B₄PAs₂Sb [Cm], sulfur atom occupying an arsenic lattice site (site 1 of 2), 1/12 substitution by DFT-HSE06 → theoretical largest gap near EF 1.277 eV, theoretical HOMO-LUMO gap 0.000 eV
Zn₃LaN₃ [P6₃/mmc] by DFT (LDA) → theoretical largest gap near EF 0.765 eV, theoretical HOMO-LUMO gap 0.765 eV
Al₅InP₅Sb [Cm], neutral antisite antimony on the aluminum sublattice (site 4 of 5), 36 atoms/cell by DFT-PBEsol → theoretical largest gap near EF 0.381 eV, theoretical HOMO-LUMO gap 0.381 eV
Mg2BiPO6 [Cmcm] by mBJ → theoretical largest gap near EF 5.138 eV, theoretical HOMO-LUMO gap 5.138 eV
Sr₄N₂HBr [R3̄m], sulfur atom occupying a nitrogen lattice site, 1/8 substitution by DFT-HSE06 → theoretical largest gap near EF 2.520 eV, theoretical HOMO-LUMO gap 0.000 eV
CdAt₂, free-standing 2D crystal by HSE12 → theoretical largest gap near EF 3.103 eV, theoretical HOMO-LUMO gap 3.103 eV
CdMg₂Te₃ [Cc], iodine atom occupying a tellurium lattice site (site 1 of 3), 1/18 substitution by DFT-r2SCAN → theoretical largest gap near EF 2.268 eV, theoretical HOMO-LUMO gap 0.000 eV
SnGa₆ZnN₈ [Pm] by DFT-PBEsol → theoretical largest gap near EF 0.682 eV, theoretical HOMO-LUMO gap 0.682 eV
InScRb₂Cl₆ [R3̄], neutral chlorine vacancy, 30 atoms/cell by DFT-HSE06 → theoretical largest gap near EF 2.538 eV, theoretical HOMO-LUMO gap 1.431 eV, net μ_spin per cell 1 μ_B, maximum local spin moment 0.233 μ_B
ZrCu₂S₃, free-standing 2D crystal by DFT-HSE06 → theoretical largest gap near EF 1.522 eV, theoretical HOMO-LUMO gap 1.522 eV
Cs16SeCl11Br4 [C2/m] by DFT-HSE06 → theoretical largest gap near EF 2.686 eV, theoretical HOMO-LUMO gap 1.642 eV, maximum local spin moment 0.875 μ_B
wurtzite-derived β-GaCuO₂, sulfur atom occupying an oxygen lattice site (site 2 of 2), 1/16 substitution by DFT-HSE06 → theoretical largest gap near EF 1.366 eV, theoretical HOMO-LUMO gap 1.366 eV [measured: undoped GaCuO2 (Pna21): band gap = 1.47 eV (powder, diffuse reflectance absorption edge)]
TaNO [C2/m] by r²SCANh → theoretical largest gap near EF 3.339 eV, theoretical HOMO-LUMO gap 3.339 eV [measured: band gap = 2.03 eV (powder, optical)]
GaAgSeTe [I2₁2₁2₁], copper atom occupying a silver lattice site, x_Cu = 12.5% by DFT-HSE06 → theoretical largest gap near EF 1.261 eV, theoretical HOMO-LUMO gap 1.261 eV
AlRuCrHf [F4̄3m] by CAM-B3LYP → theoretical largest gap near EF 2.799 eV, theoretical HOMO-LUMO gap 2.799 eV, maximum local spin moment 3.488 μ_B
Ga₃PAsSb [P3m1] by DFT-HSE06 → theoretical largest gap near EF 0.374 eV, theoretical HOMO-LUMO gap 0.374 eV